Simulation summary

According to r2SCAN, Al$_{2}$Be$_{3}$O$_{8}$Sr$_{2}$ in Pmn2$_{1}$ has a magnetic moment of 0.00 μB/atom. According to r2SCAN+rVV10, a BeCdTe$_{2}$(1 1 0) slab in Pca2$_{1}$ has a surface energy of 0.45 J/m2. At the r2SCAN level, inverse Heusler Mn$_{2}$NiSn shows a formation energy of -0.11 eV/atom. At the PBEsol level, Pd3NaAsP5 in P21/c shows a formation energy of -0.47 eV/atom. At the r2SCAN level, CsSc26C20 in Fm-3m (remark: the magnetic order is undecided) shows a magnetic moment of 0.04 μB/atom. At the r2SCAN level, MgO$_{4}$SiSr in Pnma shows a formation energy of -3.18 eV/atom. According to r2SCAN, GaNNi$_{4}$ in Cmmm has a shear modulus of 72 GPa and a Young's modulus of 193 GPa. According to HSE06, thallium bismuth telluride in R-3m has a theoretical least direct gap of 0.68 eV and a theoretical band gap with spin-orbit coupling of 0.00 eV. According to r2SCAN+rVV10, a neutral Ag vacancy in Ag6BiSbS8 in P-42m has a change of the net moment by a vacancy of 0.00 μB. According to r2SCAN, cerium(IV) silicate in I4$_{1}$/amd has a bulk modulus of 167 GPa. In the lab, it shows a bulk modulus of 171 GPa (zircon, powder, 300 K, high-pressure synchrotron XRD). At the r2SCAN level, a C$_{3}$Ca$_{2}$O$_{3}$Zr$_{4}$(0 0 1) slab in P2$_{1}$/m shows a surface energy of 0.59 J/m2. According to r2SCAN, OSnTaTi$_{6}$ in Pmn2$_{1}$ has a density of 6.96 g/cm³, a cohesive energy of 5.42 eV/atom and a states at Fermi level of 0.933 per eV per atom. According to r2SCAN, CaCu5-type Cu$_{5}$La in P6/mmm (elements: metals) (remark: another defect is cheaper) has an energy of the cheapest swap of two unlike atoms of 2.45 eV. According to r2SCAN, CoGa$_{5}$O$_{9}$ in P-1 has a bulk modulus of 186 GPa. At the the study of a defect (r2SCAN, against HSE06's band edges) level, interstitial H in Ta2SiO7 in C2/c shows a defect's formation energy in mid-gap, under the growth that favours it of -0.01 eV. According to r2SCAN+rVV10, AsGeO$_{6}$Sb in P3 has a formation energy of -1.44 eV/atom. At the r2SCAN+rVV10 level, Cd$_{2}$ClFH$_{2}$O$_{2}$ in Pmc2$_{1}$ shows a formation energy of -1.49 eV/atom. According to r2SCAN+rVV10, CuNiSr in Imma has a volume of 17.3 Å³/atom. According to r2SCAN+rVV10, nitronium nitrate (nitric anhydride) has a volume of 11.3 Å³/atom. As measured, it has a volume of 11.89 Å³/atom (diffraction). According to B3LYP, Cu$_{27}$O$_{28}$PdSr$_{13}$Y in P1 has a theoretical band gap of 2.79 eV. According to r2SCAN+rVV10, ordered Hf$_{0.25}$Ti$_{0.75}$O$_{2}$ in C222 has a bulk modulus of 200 GPa. At the r2SCAN level, Ge$_{4}$Hf$_{4}$Pd in Pnma shows a magnetic moment of 0.00 μB/atom. According to r2SCAN, a GaLiO$_{4}$Zn$_{2}$(1 2 0) slab in Pmn2$_{1}$ has a surface energy of 1.12 J/m2. At the r2SCAN level, O$_{3}$PbTc in P31c shows a magnetic moment of 0.00 μB/atom.